DFT results

According to MACE-MPA-0 (machine-learned potential), GaAl4As3Sb2 [R3m] has a Hill-averaged shear modulus GH of 27.21 GPa, an isotropic Young's modulus in the Voigt–Reuss–Hill (VRH) scheme of 71.14 GPa, a C11 of 102.5 GPa, a C12 of 41.36 GPa, a C13 of 37.90 GPa and a C33 of 114.8 GPa.

According to DFT (PBEsol), AlIn2GaN4 [P-42m] has a Hill-averaged shear modulus GH of 75.95 GPa, an isotropic Young's modulus in the Voigt–Reuss–Hill (VRH) scheme of 197.1 GPa, a ΔH_mix relative to AlIn3N4 (P-43m) and AlGa3N4 (P-43m) of 28.30 meV atom⁻¹, an isotropic Poisson ratio (VRH) of 0.298, an empirical-model Hv of 11.47 GPa and a longitudinal wave velocity of the polycrystalline aggregate of 6.581 km s⁻¹.

As measured, HgTe (F-43m) has a shear modulus of 14.7 GPa, a Young's modulus of 39.4 GPa (290 K, Hill average from single-crystal stiffnesses), a C11 of 54.8 GPa (zincblende, 290 K), a C12 of 36.6 GPa (zinc blende, 300 K), a C44 of 20.4 GPa (single crystal, 290 K) and a Poisson's ratio of 0.35 (290 K, Hill average from single-crystal stiffnesses). At the PBEsol+D3(BJ) level, cubic HgTe [F-43m] shows a Hill-averaged shear modulus GH of 13.45 GPa, an isotropic Young's modulus in the Voigt–Reuss–Hill (VRH) scheme of 36.88 GPa, a C11 of 57.29 GPa, a C12 of 42.82 GPa, a C44 of 20.35 GPa and an isotropic Poisson ratio (VRH) of 0.371.

According to PET-OMat-S (machine-learned potential), ScAlBr2Cl4 [P-1] has a Hill-averaged shear modulus GH of 22.00 GPa, an isotropic Young's modulus in the Voigt–Reuss–Hill (VRH) scheme of 50.80 GPa, an ω_max(Γ) of the simulation cell of 313.8 1/cm and a ΔH_mix relative to ScAlCl6 (R-3) and ScAlBr6 (R-3) of 8.308 meV atom⁻¹.

According to PET-OMat-S (machine-learned potential), Si3SnGe2 [Cm] has a Hill-averaged shear modulus GH of 42.76 GPa, an isotropic Young's modulus in the Voigt–Reuss–Hill (VRH) scheme of 104.8 GPa, an ω_max(Γ) of the simulation cell of 448.1 1/cm, a ΔH_mix relative to SiGe (Cm) and SiSn (Cm) of 26.67 meV atom⁻¹, an isotropic Poisson ratio (VRH) of 0.226 and an empirical-model Hv of 6.456 GPa.

At the PET-MAD-S 1.6+D3(BJ) (machine-learned potential) level, β-MgCl2 shows a Hill-averaged shear modulus GH of 15.62 GPa, an isotropic Young's modulus in the Voigt–Reuss–Hill (VRH) scheme of 38.96 GPa and an isotropic Poisson ratio (VRH) of 0.247.

According to PET-OMat-S (machine-learned potential), Ba3SrPb4 [Cm] has a Hill-averaged shear modulus GH of 12.19 GPa, an isotropic Young's modulus in the Voigt–Reuss–Hill (VRH) scheme of 31.18 GPa, an ω_max(Γ) of the simulation cell of 98.28 1/cm, a ΔH_mix relative to BaPb (Cmcm) and SrPb (Cmcm) of 7.346 meV atom⁻¹, an isotropic Poisson ratio (VRH) of 0.280 and a longitudinal wave velocity of the polycrystalline aggregate of 2.453 km s⁻¹.

At the MACE-MPA-0 (machine-learned potential) level, Na2TaNbO6 [R3] shows a Hill-averaged shear modulus GH of 57.65 GPa, an isotropic Young's modulus in the Voigt–Reuss–Hill (VRH) scheme of 147.4 GPa, a C11 of 208.4 GPa, a C12 of 68.81 GPa, a C13 of 64.17 GPa and a C33 of 186.7 GPa.